{"formula": "hexagonal LaZnAs", "sg": "No. 194", "xc": "PBEsol", "remark": "without LO-TO splitting", "highest Γ-point phonon frequency [cm^-1]": 246}
{"formula": "orthorhombic Mo₂In₃Sb", "sg": "No. 42", "xc": "PET-OMat-S (machine-learned potential)", "formation energy [eV atom⁻¹]": 0.2}
{"formula": "Nb5Mo", "sg": "P4/mmm", "xc": "LDA", "density of states N(E) averaged over approximately EF ± 0.2 eV [states/eV per atom]": 1.123}
{"formula": "tetragonal Hf₂SnSb₃", "sg": "No. 115", "case": "(100)-plane biaxial strain: +2.25%, cell clamped out of plane", "xc": "r²SCAN", "remark": "without LO-TO splitting", "highest Γ-point phonon frequency [cm^-1]": 184}
{"formula": "RbNaBr2", "sg": "R-3m", "xc": "r²SCAN", "formation energy [eV atom⁻¹]": -2.0}
{"formula": "tetragonal ScAlN₂", "sg": "No. 115", "case": "+2% isotropic strain within the (001) plane", "xc": "r²SCAN", "lowest ω_opt(Γ) (< 0 if imaginary) [cm^-1]": 294.2, "mean κ_lat (T = 300 K) [W/(m K)]": 82.57, "lattice thermal conductivity κ⊥ (normal to c) at 300 K [W/(m K)]": 93.42, "c-axis phonon thermal conductivity κph at T = 300 K [W/(m K)]": 60.87, "direction-averaged lattice contribution to the thermal conductivity at 300 K with every element isotopically pure [W/(m K)]": 82.62}
{"formula": "monoclinic TaPt₅", "sg": "No. 12", "case": "+1.5% isotropic strain within the (001) plane", "xc": "r²SCAN", "a-axis lattice constant [angstrom]": 9.123, "b [angstrom]": 3.956, "length of lattice vector c [angstrom]": 5.565, "crystal density [g/cm^3]": 20.36, "nearest-neighbor distance averaged over all atoms [angstrom]": 2.745, "minimum distance from Pt to its nearest neighbors [angstrom]": 2.727}
{"formula": "orthorhombic PbZnS₂", "sg": "No. 31", "case": "at 4 gigapascals", "xc": "HSE06", "calculated minimum direct band gap [eV]": 2.192}
{"formula": "monoclinic Na₂HgSiS₃Se", "sg": "No. 8", "xc": "r²SCAN", "formation energy [eV atom⁻¹]": -0.9}
{"formula": "orthorhombic AgSn₂Te₃", "sg": "No. 71", "case": "+1% [010] uniaxial strain", "xc": "r²SCAN", "remark": "without LO-TO splitting", "highest Γ-point phonon frequency [cm^-1]": 119}
{"formula": "Nb3Hg", "sg": "Pm-3n", "xc": "vdW-DF2", "remark": "without LO-TO splitting", "highest Γ-point phonon frequency [cm^-1]": 199}
{"formula": "rhombohedral YInSSe", "sg": "No. 160", "xc": "PBEsol", "formation energy [eV atom⁻¹]": -1.3}
{"formula": "tetragonal In₂Al₂NAs₃", "sg": "No. 115", "xc": "PBEsol", "lowest ω_opt(Γ) (< 0 if imaginary) [cm^-1]": 55.97}
{"formula": "cubic ZrFeRhGa", "sg": "No. 216", "case": "at 12 gigapascals", "xc": "SCAN", "average volume per atom [A^3/atom]": 14}
{"formula": "KPrS2", "sg": "R-3m", "xc": "r²SCAN+SOC", "magnetic moment [Bohr magnetons per atom]": 0.5}
{"formula": "rhombohedral WS₂", "case": "+4.5% isotropic strain within the (0001) plane", "xc": "LDA", "average volume per atom [A^3/atom]": 18, "expt.": "unstrained WS2 (R3m): volume 17.74 Å³/atom (diffraction)"}
{"formula": "scheelite LuNbO4", "sg": "I41/a", "xc": "mBEEF", "calculated minimum direct band gap [eV]": 4.343}
{"formula": "tetragonal In₂GaAlN₄", "sg": "No. 111", "case": "-1% isotropic strain within the (001) plane", "xc": "PBEsol", "average volume per atom [A^3/atom]": 13}
{"formula": "tetragonal CuO", "sg": "No. 131", "case": "(100)-plane biaxial strain: +4.5%, cell clamped out of plane", "xc": "r²SCAN", "density of states N(E) averaged over approximately EF ± 0.2 eV [states/eV per atom]": 0.580, "mean Fermi speed [10⁵ m/s]": 2.796, "energy relative to the unstrained structure [meV/atom]": 53.37, "average in-plane normal stress (+ tensile, − compressive) [GPa]": 15.84}
{"formula": "rhombohedral Na₂SnTeO₆", "sg": "No. 146", "case": "-2% [0001] uniaxial strain", "xc": "PBEsol", "calculated minimum direct band gap [eV]": 2.709}
{"formula": "monoclinic YSeO₃F", "sg": "No. 11", "case": "uniaxial ε_[100] = +1.5%, ε⊥ = 0", "xc": "r²SCAN", "remark": "without LO-TO splitting", "highest Γ-point phonon frequency [cm^-1]": 866}
{"formula": "tetragonal Zn₃MoN₄", "sg": "No. 121", "xc": "PBEsol", "calculated Eg [eV]": 1.6}
{"formula": "trigonal MgCd₃SeTe₃", "sg": "No. 156", "case": "+1.5% [112̄0] uniaxial strain", "xc": "r²SCAN", "energy relative to the unstrained structure [meV/atom]": 0.884, "tension-positive uniaxial stress [GPa]": 0.564}
{"formula": "tetragonal Mg₂CdZnO₄", "sg": "No. 121", "xc": "PBE0", "calculated minimum direct band gap [eV]": 3.705}
{"formula": "monoclinic Al₅NAsP₂Sb", "sg": "No. 8", "xc": "SevenNet-l3i5 (machine-learned potential)", "average volume per atom [A^3/atom]": 20}
{"formula": "cubic HfFe₅", "sg": "No. 216", "xc": "r²SCAN", "magnetic moment [Bohr magnetons per atom]": 2.0}
{"formula": "tetragonal Na₂HgTe₂", "sg": "No. 139", "xc": "LDA", "average volume per atom [A^3/atom]": 33}
{"formula": "hcp Ca", "sg": "P63/mmc", "xc": "LDA", "transverse acoustic velocity vT in polycrystalline form [km/s]": 2.428, "Debye temperature from elastic constants [K]": 238.9, "expt.": "Ca (Fm-3m): transverse speed of sound 2.49 km/s; Ca (phase not stated): Debye temperature 230 K (average value)"}
{"formula": "orthorhombic Sr₃BaS₄", "sg": "No. 65", "xc": "r²SCAN", "average volume per atom [A^3/atom]": 29}
{"formula": "rhombohedral Hg₂SeTe", "sg": "No. 160", "case": "+1.5% isotropic strain within the (112̄0) plane", "xc": "Stillinger-Weber (force field)", "lowest ω_opt(Γ) (< 0 if imaginary) [cm^-1]": 27.71}
{"formula": "Rb2NaInBr4", "sg": "P2/m", "xc": "rMS-RPBEl", "electron band mass [m_e]": 0.72}
{"formula": "tetragonal MgPt₅P", "sg": "No. 123", "xc": "PBEsol", "density of states N(E) averaged over approximately EF ± 0.2 eV [states/eV per atom]": 0.408}